TiTa2 (Fd-3m), on the lattice of HfTa2 by PBEsol (remark: without LO-TO splitting) => maximum zone-center phonon frequency (no LO-TO splitting) 238 cm^-1
Li4PbRh2Zn (R3m) by MACE-MPA-0 (machine-learned potential) (remark: without LO-TO splitting) => maximum zone-center phonon frequency (no LO-TO splitting) 386 cm^-1
AuCu2 (P-3m1), under uniaxial strain of -1% in the [0001] direction by revPBE (remark: without LO-TO splitting) => maximum zone-center phonon frequency (no LO-TO splitting) 226 cm^-1
Mg4SeTe3 (P3m1), biaxially strained by -1.5% in the (0001) plane by LDA (remark: without LO-TO splitting) => maximum zone-center phonon frequency (no LO-TO splitting) 316 cm^-1
HgS2Se2Zn3 (P3m1) by MACE-MPA-0 (machine-learned potential) (remark: without LO-TO splitting) => maximum zone-center phonon frequency (no LO-TO splitting) 301 cm^-1
zinc-blende GaSb (F-43m) by MACE-MPA-0+D3(BJ) (machine-learned potential) (remark: without LO-TO splitting) => maximum zone-center phonon frequency (no LO-TO splitting) 210 cm^-1 [experiment: highest zone-centre phonon 225.6 cm⁻¹ (zinc blende, Raman scattering)]
C15 Ir2Sr by PET-OMAD-S (machine-learned potential) (remark: without LO-TO splitting) => maximum zone-center phonon frequency (no LO-TO splitting) 192 cm^-1
Y3AlO6 (Cm) by MACE-MPA-0 (machine-learned potential) (remark: without LO-TO splitting) => maximum zone-center phonon frequency (no LO-TO splitting) 774 cm^-1
AlAs2Ga (R3m), lattice parameters set to GaAlP2 values by PET-OMat-S (machine-learned potential) (remark: without LO-TO splitting) => maximum zone-center phonon frequency (no LO-TO splitting) 403 cm^-1
Al3SbAs2 (P3m1) by SevenNet-0 (machine-learned potential) (remark: without LO-TO splitting) => maximum zone-center phonon frequency (no LO-TO splitting) 325 cm^-1
BiAs (R3m) by PBEsol (remark: without LO-TO splitting) => maximum zone-center phonon frequency (no LO-TO splitting) 142 cm^-1
Heusler Co2FeIn (Fm-3m), pressurized to 9 GPa by PET-OMat-S (machine-learned potential) (remark: without LO-TO splitting) => maximum zone-center phonon frequency (no LO-TO splitting) 255 cm^-1